DFT results

Calculations on the (011) triclinic Na$_2$SbBr$_5$ surface (P$\bar{1}$) with r2SCAN+rVV10 yield a surface energy σ of 0.17 J/m^2.
With r2SCAN, we obtain for the (001) surface of CuAlS2 (P-4m2) a surface energy σ of 0.48 J/m^2.
With r2SCAN+rVV10, with independent particles, we obtain for monoclinic mercury indium sulfide HgIn$_4$S$_6$ (C2/m) an extinction coefficient k of the film at 193 nm of 1.88, a real part of the film's complex refractive index at 193 nm of 1.57 and a thickness for OD 3 at 193 nm of 58 nm.
Calculations on chalcopyrite CdGeP$_2$ (I$\bar{4}$2d) (temperature: 300) with r2SCAN yield a phonon thermal conductivity κ$_{ph}$ in the direction where it is highest, from the Boltzmann equation with r2SCAN at room temperature of 14.03 W m-1 K-1, a mean κ$_{lat}$ at room temperature with no phonon–isotope scattering (r2SCAN phonon BTE) of 14.51 W m-1 K-1, a four-phonon contribution to the total scattering rate of heat-carrying phonons at room temperature (BTE, r2SCAN) of 11.6 %, a cutoff MFP giving half of the total lattice thermal conductivity at room temperature by the BTE with the r2SCAN meta-GGA of 337.9 nm, a lattice contribution to the thermal conductivity along a at room temperature (Boltzmann transport, r2SCAN functional) of 14.02 W m-1 K-1 and a r2SCAN lattice thermal conductivity κ$_L$ in the b direction at room temperature from the phonon Boltzmann equation of 14.02 W m-1 K-1. In the lab, it shows a thermal conductivity of 11 W/(m K) (300 K).
Calculations on monoclinic FeAgGe$_2$O$_6$ (C2/c) (temperature: 300) with Boltzmann equation in PET-OMat, on a structure that the potential relaxed and DFT didn't yield a ratio of coherences' conductivity κ$_C$ to total lattice thermal conductivity at room temperature (Boltzmann equation, machine-learned force field) of 23.59 %, a four-phonon scattering fraction for heat-carrying phonons at room temperature (BTE, MLIP) of 12.9 %, a cutoff MFP giving half of the total lattice thermal conductivity at room temperature by the BTE with a machine-learned force field of 9.6 nm, a 300 K lattice thermal conductivity (LTC) along a from the Peierls–Boltzmann equation using a machine-learned potential of 1.65 W m-1 K-1, a lattice thermal conductivity along the b axis at room temperature from the Boltzmann transport equation with a machine-learning potential of 2.02 W m-1 K-1 and a lattice thermal conductivity κ$_L$ in the c direction at room temperature from the phonon BTE with a machine learning interatomic potential of 2.17 W m-1 K-1.
With r2SCAN, we obtain for orthorhombic Cs$_2$GeCl$_3$F (Pnma) a computed lowest direct bandgap of 3.27 eV.
With isotropic Eliashberg theory in r2SCAN, we obtain for Mg2AgB3 (P-3m1) (spin-orbit: if heavy) an isotropic Eliashberg T$_c$ of 3.2 K.
With r2SCAN, we obtain for the (013) orthorhombic PON surface (P2$_1$2$_1$2$_1$) (remark: may be polar) a surface energy σ of 1.51 J/m^2.